Simulation summary

compound  space group  system  method  result  lab value
chalcopyrite ZnSiSb$_{2}$  -  -0.5% biaxial strain in the (100) plane  PBEsol  computed band-gap energy 0.51 eV  -
Mg$_{2}$HgZnTeSe$_{3}$  No. 25  -  HSE06  computed band-gap energy 1.81 eV  -
CaGaSiN  No. 129  -  PBEsol  density of states N(E) averaged over approximately E$_{F}$ ± 0.2 eV 0.181 states/eV per atom  -
Cu$_{2}$CdSnS$_{2}$Se$_{2}$  No. 42  -  HISS  computed E$_{g}$ (direct) 1.482 eV  -
Rb$_{2}$HfBrI$_{5}$  No. 107  on the lattice of Cs2HfBrI5  rev-vdW-DF2  computed band-gap energy 2.13 eV  -
TiIrAuCu  No. 47  -  r²SCAN+D3(BJ)  heat of formation -0.35 eV per atom  -
Li$_{2}$CdGeSe$_{2}$Te$_{2}$  No. 42  +1% biaxial strain in the (010) plane  PBEsol  average volume per atom 27.3 A^3/atom  -
BaZrO$_{3}$ (barium zirconium oxide)  No. 140  -3% biaxial strain in the (001) plane  rigid-ion Morse (force field)  average volume per atom 14.1 A^3/atom  unstrained BaZrO3 (Pm-3m): volume = 14.73 Å³/atom (diffraction)
Sn$_{2}$O$_{3}$ (ditin trioxide)  No. 12  -2% biaxial strain in the (001) plane  evGW0@r²SCAN  computed band-gap energy 2.45 eV  -
Ba$_{2}$SrCaS$_{4}$  No. 10  +0.75% uniaxial strain along [100]  TPSS  computed band-gap energy 2.28 eV  -
Cd$_{2}$Zn$_{4}$S$_{3}$Te$_{3}$  No. 156  -  r2SCAN  cell parameter a 4.172 Å; lattice parameter c 20.63 Å; ρ 5.156 g/cm3; nearest-neighbor distance averaged over all atoms 2.493 Å  -
Cs$_{4}$BeP$_{2}$  No. 166  -  HSE06  C$_{13}$ 6.07 GPa; C$_{33}$ 34.29 GPa; C$_{44}$ 4.92 GPa; Hill-averaged Poisson ratio 0.301; polycrystalline longitudinal sound velocity 2.595 km/s; v$_{t}$ (polycrystal) 1.383 km/s  -
BiAlO$_{2}$S  No. 99  -  LAK  average volume per atom 15.8 A^3/atom  -
InAsS$_{4}$  No. 82  -  PET-OMat-S (machine-learned potential)  bulk modulus B 13 GPa  -
Rh$_{2}$In$_{2}$Sn  No. 164  -1.5% biaxial strain in the (0001) plane  HSE06  wavenumber of the lowest-lying optical phonon at the Brillouin zone centre (negative if imaginary) 121.8 1/cm  -
PdPtIn2  Fm-3m  -  BEEF-vdW  C$_{44}$ 39.93 GPa; Hill-averaged Poisson ratio 0.396  -